DFT results

Formula; Space group; Method; Average volume per atom [Å³ per atom]; experiment
NaYbSe2; No. 194; ωB97X; 26; NaYbSe2 (R-3m): volume = 24.67 Å³/atom (298 K, diffraction)